Computed values

K3SbTe3 (P213)
functional: r²SCAN
bulk modulus B_0: 12 GPa

SrYPd (P21/c)
functional: r²SCAN
bulk modulus B_0: 35 GPa

Pm2O3 (Ia-3)
functional: r2SCAN+rVV10
bulk modulus B_0: 141 GPa

La2BiO2 (I4/mmm)
functional: r²SCAN
bulk modulus B_0: 64 GPa

HfCrSi (Pnma)
functional: LDA
bulk modulus B_0: 199 GPa

Sn2Te3 (R-3m)
functional: r²SCAN
bulk modulus B_0: 24 GPa

calcium wolframate (I41/a)
functional: r²SCAN
bulk modulus B_0: 84 GPa
experimental value: bulk modulus 78 GPa

ScPtP (Pnma)
functional: r²SCAN
bulk modulus B_0: 154 GPa

ternesite (calcium silicosulfate)
functional: r²SCAN
bulk modulus B_0: 80 GPa

BaY2Si3O10 (P21/m)
functional: r²SCAN
bulk modulus B_0: 100 GPa

NaCl-type tin monoarsenide
functional: r²SCAN
bulk modulus B_0: 72 GPa

Sc3Te2S2 (C2/m)
functional: r2SCAN+rVV10
bulk modulus B_0: 63 GPa

ZnAl5O8 (F-43m)
functional: PBEsol
bulk modulus B_0: 192 GPa

hexagonal niobium disilicide
functional: r²SCAN
bulk modulus B_0: 184 GPa
experimental value: bulk modulus 191.5 GPa (single crystal, resonant ultrasound spectroscopy)

Ra3OsO7 (P4/mbm)
functional: r²SCAN
bulk modulus B_0: 77 GPa

Cu2NiTeO6 (I212121)
functional: r2SCAN+U
bulk modulus B_0: 167 GPa

Hg2SeS (P-4m2)
functional: LDA
bulk modulus B_0: 62 GPa

CuFeO3 (C2/m)
functional: r2SCAN+U
bulk modulus B_0: 78 GPa

SrLu2S4 (Pnma)
functional: r²SCAN
bulk modulus B_0: 70 GPa

sulvanite-type copper tantalum sulfide
functional: r²SCAN
bulk modulus B_0: 42 GPa

InAl4Sb5 (Imm2)
functional: r2SCAN+rVV10
bulk modulus B_0: 55 GPa

Rb2PtAs2 (Cmcm)
functional: r2SCAN+rVV10
bulk modulus B_0: 24 GPa

Ba2GeTe2S2 (P21/m)
functional: r2SCAN+rVV10
bulk modulus B_0: 32 GPa

elemental barium-I
functional: r2SCAN+rVV10
bulk modulus B_0: 9 GPa
experimental value: bulk modulus 10.3 GPa (bcc, 298 K, annealed)